{"compound": "tetragonal Ba4ZnCd", "space_group": "#129", "system": "superlattice period 2 + 2", "method": "GGA-PBEsol", "calculated E_gap [eV]": 0.00}
{"compound": "trigonal Pb2SeS", "space_group": "#164", "system": "superlattice period 3 + 3", "method": "GW (G₀W₀@PBEsol)", "calculated E_gap [eV]": 0.76, "observed": "PbS0.5Se0.5 (alloy, Fm-3m): band gap = 0.33 eV (300 K)"}
{"compound": "trigonal indium(III) oxide (In2O3)", "space_group": "#164", "method": "r²SCAN", "calculated E_gap [eV]": 1.26, "observed": "In2O3 (cubic, Ia-3): band gap = 2.8 eV (direct)"}
{"compound": "neptunyl fluoride (NpO2F2)", "system": "2D form, two monolayers in the same orientation, oxygen above oxygen", "method": "HSE", "calculated E_gap [eV]": 3.56}
{"compound": "hexagonal FePtNi", "space_group": "#187", "method": "GGA-PBEsol", "calculated E_gap [eV]": 0.00}
{"compound": "PdPt2NiSi2", "space_group": "P3m1", "method": "GGA-PBEsol", "calculated E_gap [eV]": 0.00}
{"compound": "WV4Al", "space_group": "F-43m", "method": "LDA", "calculated E_gap [eV]": 0.00}
{"compound": "rutile germania", "method": "SCAN", "calculated E_gap [eV]": 2.21, "observed": "band gap = 4.68 eV (rutile, 10 K, optical absorption)"}
{"compound": "CuInSeS", "space_group": "Pmm2", "system": "1 + 1 superlattice", "method": "r²SCAN", "calculated E_gap [eV]": 0.22, "observed": "CuInSeS (alloy, I-42d): band gap = 1.2 eV"}
{"compound": "zinc-blende GaBi", "space_group": "F-43m", "method": "HSE", "calculated E_gap [eV]": 0.00}
{"compound": "NbTaCo3Ag", "space_group": "R3m", "method": "r²SCAN", "calculated E_gap [eV]": 0.00}
{"compound": "tetragonal MnCrB2", "space_group": "#119", "system": "superlattice period 1 + 1", "method": "HSE12", "calculated E_gap [eV]": 0.00}
{"compound": "tetragonal CoNi", "space_group": "#123", "system": "superlattice period 3 + 3", "method": "LDA", "calculated E_gap [eV]": 0.00}
{"compound": "tetragonal Zr8NiPtAl2", "space_group": "#89", "method": "r²SCAN", "calculated E_gap [eV]": 0.00}
{"compound": "hexagonal BaRh3Pb2", "space_group": "#191", "method": "LDA (VWN)", "calculated E_gap [eV]": 0.00}
{"compound": "rhombohedral Sc4Cu2ZnAl", "space_group": "#166", "method": "TASK", "calculated E_gap [eV]": 0.00}